Q: What does DFT (r2SCAN) give for Ba6Sr2MgCa3 (Imm2, orthorhombic) (uniaxially strained by -0.75% along [100])?
A: The longest Mg bond length in the first coordination shell is 3.980 angstrom and the avg. transverse strain ε_T is 0.204 %.

Task: estimate the PBEsol+D3(BJ) result for KTlS2 (P-6m2, hexagonal).
Answer: atomic volume 26.9 Å^3/atom

Task: estimate the SCAN+rVV10 result for CsSnI3 (I4/mcm).
Answer: enthalpy of formation -1.23 eV per atom

Q: What does DFT-PBEsol give for MgZnSeS (P1, triclinic) ((001) plane strained biaxially by -1.2%)?
A: The static dielectric constant κ is 9.9.

Q: What does PET-OMAD-S (machine-learned potential) give for Sc2TaNbSe8 (C2, monoclinic)?
A: The minimum optical phonon frequency ω_min at the Γ point (imaginary modes negative) is 50.61 1/cm.

Task: estimate the PET-OMat-S (machine-learned potential) result for Ta2WNbC2 (Pm, monoclinic).
Answer: polycrystalline shear modulus in the Voigt-Reuss-Hill approximation 112.8 GPa, E_VRH 293.8 GPa, VRH Poisson's ratio 0.302, longitudinal sound velocity v_l (polycrystalline) 5.448 km/s, transverse sound velocity v_t of the polycrystalline aggregate 2.901 km/s and elastic-constant Debye temperature T_D 403.5 K

Task: estimate the DFT (LDA) result for LiMg2NS (P4/mmm, tetragonal).
Answer: atomic volume 13.2 Å^3/atom

Q: What does DFT (LDA) give for Ti3InAl2 (P4/mmm, tetragonal)?
A: The electronic density of states near the Fermi level (within about 0.2 eV) is 0.851 states/eV per atom.

Task: estimate the PET-MAD-S 1.6 (machine-learned potential) result for Ta4MoC4 (I4/m, tetragonal).
Answer: polycrystalline shear modulus in the Voigt-Reuss-Hill approximation 109.4 GPa, E_VRH 285.1 GPa, c11 433.7 GPa, c12 191.6 GPa, c13 97.26 GPa and c33 531.8 GPa

Task: estimate the HSE12 result for Nb4CP2N (P-3m1, trigonal).
Answer: calculated bandgap energy 0.00 eV

Q: What does DFT (r2SCAN) give for TiS2 (Pa-3, cubic)?
A: The atomic volume is 18.0 Å^3/atom.
Experimentally, TiS2 (C2/m) has a volume of 39.12 Å³/atom (diffraction).

Q: What does PET-OMat-S (machine-learned potential) give for In3Ga2AlAs6 (P-4m2)?
A: The bulk modulus B_0 is 53 GPa.

Task: estimate the vdW-DF-C09 result for Sr3Ca3GeO8 (C2/m, monoclinic) ((001) plane strained biaxially by -3%).
Answer: calculated bandgap energy 1.96 eV

Task: estimate the LDA (VWN) result for SnBiO2I (I4mm, tetragonal).
Answer: calculated lowest direct bandgap 1.862 eV

Q: What does DFT (LDA) give for Sn6SiC (P3m1, trigonal) (remark: without LO-TO splitting)?
A: The highest Γ-point phonon frequency is 545 1/cm.

Task: estimate the mBEEF result for CdHfO3 (Cmcm, orthorhombic).
Answer: atomic volume 12.3 Å^3/atom

Task: estimate the DFT (r2SCAN) result for Ga7P2N2Sb3 (R3m, rhombohedral).
Answer: enthalpy of formation -0.04 eV per atom

Task: estimate the DFT (r2SCAN) result for Sr2PtCu3 (R-3m, rhombohedral) (at the lattice parameters of Sr2PtPd3).
Answer: ρλ along the c-axis 16.87 10⁻¹⁶ Ω m²

Q: What does PET-OMAD-S (machine-learned potential) give for InAl5N6 (R3, rhombohedral)?
A: The polycrystalline shear modulus in the Voigt-Reuss-Hill approximation is 100.8 GPa, the E_VRH is 255.8 GPa, the c11 is 334.7 GPa, the c12 is 126.7 GPa, the c13 is 103.1 GPa and the c33 is 324.8 GPa.

Q: What does DFT-PBEsol give for Fe2Co2Al (R-3m, rhombohedral)?
A: The calculated bandgap energy is 0.00 eV.

Task: estimate the hybrid DFT (HSE06) result for AgCuIn2Te4 (I-4, tetragonal) (3 GPa).
Answer: a-axis lattice constant 6.246 angstrom, lattice parameter c 12.49 angstrom, density ρ 6.211 g/cm³, ⟨d_NN⟩ 2.633 angstrom, distance from tellurium to the closest atom in its first coordination shell 2.559 angstrom and longest Te bond length in the first coordination shell 2.775 angstrom

Task: estimate the SCAN result for La2InGa (P4/mmm, tetragonal).
Answer: atomic volume 28.7 Å^3/atom

Q: What does mBJ give for InAlP2 (P-4m2, tetragonal) ((110) plane strained biaxially by +0.5%)?
A: The calculated lowest direct bandgap is 2.495 eV.
In the lab, Al0.5In0.5P (alloy, F-43m) shows a smallest direct gap of 2.61 eV (film, 6e+17 carriers per cm³, p-type cladding layer in laser structure, photoreflectance).

Q: What does MACE-MPA-0 (machine-learned potential) give for Ba2MgInZn2Ga4 (C222, orthorhombic)?
A: The bulk modulus B_0 is 40 GPa.